DFT-PBEsol predicts that wurtzite GaP has a volume per atom of 20.1 A^3/atom. When GaP (F-43m) is measured, the volume is 20.24 Å³/atom (diffraction).